DFT results

Q: What does TASK give for In2Al6Sb5As3 (No. 156) (biaxial ε_∥ = -1.5%, (0001) plane)?
A: The calculated smallest direct gap is 0.716 eV.

Q: What does GGA-PBEsol give for Ca2ZnTe3 (No. 71) (remark: without LO-TO splitting)?
A: The highest zone-center phonon frequency is 190 cm⁻¹.

Q: What does HSE06+D3 give for CB4Cl6O (No. 160) (1.5 GPa)?
A: The lowest optical phonon at the zone centre (negative if imaginary) is 36.99 cm⁻¹.

Q: What does MACE-MPA-0 (machine-learned potential) give for molybdenum dioxide (MoO2) (No. 12)?
A: The energy relative to the Pa-3 structure is -26.08 meV/atom.

Task: estimate the MACE-MPA-0 (machine-learned potential) result for MnFe2 (No. 63) (remark: without LO-TO splitting).
Answer: highest zone-center phonon frequency 240 cm⁻¹

Task: estimate the MACE-MPA-0 (machine-learned potential) result for Ru2NiSi2 (No. 156).
Answer: elastic constant C11 127.9 GPa, elastic constant C12 162.0 GPa, elastic constant C13 147.8 GPa, elastic constant C33 276.2 GPa and elastic constant C44 87.85 GPa

Task: estimate the vdW-DF result for SiGe4C3 (No. 121).
Answer: volume 15.3 Å³ per atom

Q: What does GW (G0W0 from HSE06) give for indium oxide (In2O3) (No. 36)?
A: The calculated smallest direct gap is 3.449 eV.
In the lab, In2O3 (Ia-3) shows a band gap of 2.6 eV.

Task: estimate the GGA-PBEsol result for Nb2Mo2CN3 (No. 156) (-2.4% uniaxial strain parallel to [0001]).
Answer: volume 10.3 Å³ per atom

Task: estimate the PET-OMat-S (machine-learned potential) result for ScNaSnS4 (No. 74).
Answer: formation energy -1.10 eV per atom

Task: estimate the HISS result for Nb7Ru (No. 139).
Answer: density of states within about 0.2 eV of the Fermi level 0.672 states/eV per atom

Q: What does GGA-PBEsol give for AuSn (Cmmm)?
A: The formation energy is -0.05 eV per atom.
In the lab, AuSn (P63/mmc) shows a formation enthalpy of -30.5 kJ/mol (at 273 K, by metal solution calorimetry).

Task: estimate the rSCAN result for MoAlO2 (No. 166).
Answer: density of states within about 0.2 eV of the Fermi level 0.260 states/eV per atom and mean Fermi velocity 6.646 10⁵ m/s

Q: What does GGA-PBEsol give for Zr5Rh4Co (P4/mmm)?
A: The calculated band gap is 0.00 eV.

Task: estimate the GGA-PBEsol result for Nb3ZnIn2 (No. 123).
Answer: volume 17.8 Å³ per atom

Q: What does MACE-MPA-0 (machine-learned potential) give for silver metagermanate (Ag2GeO3) (No. 44) (remark: without LO-TO splitting)?
A: The highest zone-center phonon frequency is 723 cm⁻¹.